According to rigid-ion Morse (force field), ZrO2 (space group Pnma) has an average volume per atom of 22.0 Å^3/atom. Measurements on ZrO2 (P21/c) find a volume of 11.70 Å³/atom (diffraction).
At the rev-vdW-DF2 level, CTe2 (space group P42/mnm) (at 4 GPa) shows an average volume per atom of 26.9 Å^3/atom.
At the rev-vdW-DF2 level, orthorhombic hafnium trisulphide (HfS$_{3}$) (space group Cmcm) ((010) plane strained biaxially by +2%, remaining dimensions unchanged) shows an elastic strain energy of 7.302 meV atom⁻¹ and an average in-plane stress (σ$_{xx}$ + σ$_{yy}$)/2 (tensile > 0) of 2.881 GPa.
At the OFR2 level, hexagonal Br3 Rb1 Ti1 (space group P6$_{3}$/mmc) (remark: doubtful: the k-mesh, or the interpolation on it, may be too coarse) shows a magnetic moment of 0.28 μB per atom.
At the r2SCAN level, Ba2SiS4 (space group Ama2) shows an average volume per atom of 28.6 Å^3/atom.
At the HSE06+D3 level, triclinic Br6 Pd1 S2 (space group P-1) (lattice fixed to that of PdSe$_{2}$Br$_{6}$) shows a calculated E$_{gap}$ of 2.64 eV.
At the GLLB-SC level, tetragonal Be1 C1 N2 (space group I-42d) ((001)-plane biaxial strain: +1.5%) (remark: doubtful: the differences between the cells may be largely numerical noise or rounding) shows a m$_{h}$* (harmonic average over directions) of 1.803 m_e.
According to r2SCAN, BaGa2B2O7 (space group Cmcm) has a heat of formation of -2.59 eV/atom.
At the PBEsol level, Sn5STe4 (space group R-3m) (+2% biaxial strain in the (10-10) plane) shows an average volume per atom of 30.0 Å^3/atom.
According to r2SCAN+D3(BJ), tetragonal Nb1 O5 V1 (space group P4/nmm) (ε_[100] = +0.75%, uniaxial) (remark: doubtful) has an electron band mass of 1.56 m_e.
At the rev-vdW-DF2 level, trigonal Hf1 S8 Sn2 V1 (space group P3m1) shows a heat of formation of -0.89 eV/atom.
At the r2SCAN level, tetragonal Al1 In1 Ta1 Zr1 (space group P4mm) (remark: doubtful) shows a D(E) averaged from about 0.2 eV below to about 0.2 eV above E$_{F}$ of 0.491 states/eV per atom and an average electron speed at the Fermi level of 4.273 10⁵ m/s.
At the PBEsol level, monoclinic Cr1 Hf3 N6 Zr2 (space group P2/m) (ε_[100] = +1%, uniaxial) shows an average volume per atom of 11.1 Å^3/atom.
At the PBEsol level, rhombohedral Bi1 Na1 O6 Ru1 Sb1 (space group R3) ((0001)-plane biaxial strain: +1.2%) shows a D(E) averaged from about 0.2 eV below to about 0.2 eV above E$_{F}$ of 0.446 states/eV per atom, a spin polarization near the Fermi level of -96.64 %, a maximum atom-resolved spin moment of 0.794 Bohr magnetons, an elastic strain energy of 2.572 meV atom⁻¹ and an average in-plane stress (σ$_{xx}$ + σ$_{yy}$)/2 (tensile > 0) of 2.693 GPa.
At the HSE06 level, monoclinic F5 Lu1 Sr1 (space group C2/c) shows a calculated E$_{g}$ (direct) of 9.283 eV.
According to WC, tetragonal Al2 Cr1 Mn1 Pt4 (space group P4/mmm) (remark: not the ground state) has a heat of formation of -0.61 eV/atom.